Simulation summary

We ran HSE06 on GeSi3 (space group P3m1, no. 156) and found that its calculated min. direct gap is 1.402 eV.
We ran PBEsol on RhIrAl2 (space group P4/mmm, no. 123) (with the lattice vectors of RhNiAl2) and found that its average nearest-neighbor distance is 2.524 Å and its ⟨d_NN⟩ (Ir site, 8-fold coordination) is 2.543 Å.
When ZnO (space group F-43m) (+1.2% uniaxial strain along [110]) is calculated with MACE-MPA-0 (machine-learned potential), the mean atomic volume is 12.5 Å³/atom. In experiments on unstrained ZnO (P63mc), the volume is 11.90 Å³/atom (293 K, diffraction).
When RuIr (space group P-6m2, no. 187) is calculated with vdW-DF-cx, the mean density of states in a window of roughly ±0.2 eV centred on E_F is 0.900 states/eV per atom.
We ran PBE+D4 on B1 BaTe (at a pressure of 1 GPa) and found that its calculated min. direct gap is 1.882 eV.
When face-centered cubic Pt is calculated with r2SCAN, the mean atomic volume is 15.3 Å³/atom. In experiments on it, the volume is 15.09 Å³/atom (diffraction).
We ran r2SCAN on CuAl (space group Pmmn) and found that its mean density of states in a window of roughly ±0.2 eV centred on E_F is 0.225 states/eV per atom, its Fermi velocity averaged over the Fermi surface is 8.344 10⁵ m/s and its Drude plasma energy ħω_p averaged over directions is 6.617 eV.
We ran PBEsol on cubic BaF2 (space group Fm-3m) (+1.5% uniaxial strain along [110]) and found that its softest optical mode frequency at q = 0 (negative if unstable) is 174.8 cm⁻¹, its lattice thermal conductivity at 300 K, averaged over x, y and z is 5.724 W/m·K and its isotopically pure lattice thermal conductivity κ_pure at 300 K, averaged over x, y and z is 5.736 W/m·K. Measurements on unstrained BaF2 (Fm-3m) find a thermal conductivity of 11.72 W/(m K) (single crystal).